{"formula": "Li2BeF4", "sg": "I-42m", "xc": "DFT-r2SCAN", "remark": "without LO-TO splitting", "highest Γ-point phonon frequency [cm⁻¹]": 811}
{"formula": "Ca2SnGeTe4", "sg": "Cmc21", "xc": "DFT-HSE06", "calculated VBM–CBM gap [eV]": 1.04}
{"formula": "CdI2-type titanium ditelluride", "experiment": "volume = 26.76 Å³/atom (diffraction)", "xc": "r2SCAN+rVV10", "volume per atom [Å³ per atom]": 27.3}
{"formula": "Sr2CrSbO6", "sg": "R-3, rhombohedral", "xc": "DFT-r2SCAN", "E_form [eV/atom]": -2.56}
{"formula": "In2Ga4O9", "sg": "P-3c1, trigonal", "xc": "DFT-r2SCAN", "calculated VBM–CBM gap [eV]": 2.55}
{"formula": "NaSr4Nb3O12", "sg": "R-3, rhombohedral", "xc": "DFT-r2SCAN", "volume per atom [Å³ per atom]": 13.4}
{"formula": "potassium gallium hydride", "sg": "I4_1/amd, tetragonal", "xc": "r2SCAN+rVV10", "crystal density [g cm⁻³]": 2.19, "energy above the convex hull of competing phases [meV per atom]": 12, "atomisation energy per atom [eV/atom]": 2.46}
{"formula": "Li2MgSiTe4", "sg": "I-42m, tetragonal", "xc": "the Wannier-Mott model (on r2SCAN's masses and permittivity)", "Wannier-Mott exciton radius [angstrom]": 10.8, "exciton binding energy E_b (Wannier–Mott model) [eV]": 0.118}
{"formula": "Ca(IO3)2", "sg": "P21", "xc": "DFT-r2SCAN", "k²_max (thickness-shear mode) [%]": 28.1}
{"formula": "NaInAl2Te4", "sg": "I422, tetragonal", "xc": "r2SCAN+rVV10", "E_form [eV/atom]": -0.63}
{"formula": "CaSc3N4", "sg": "Pm-3m", "xc": "DFT-r2SCAN", "volume per atom [Å³ per atom]": 12.1}
{"formula": "lanthanum yttrium sulfide", "sg": "Pnma, orthorhombic", "case": "temperature: 300", "xc": "Boltzmann equation in PET-MAD, on a structure that the potential relaxed and DFT didn't", "coherence (tunnelling) conductivity normalised to total κ_L at 300 K (BTE, MLIP force constants) [%]": 9, "4ph share of the total scattering rate of heat-carrying phonons at 300 K (phonon BTE with an ML potential) [%]": 4, "κ-weighted median phonon MFP (MLIP, BTE, 300 K) [nm]": 22.3}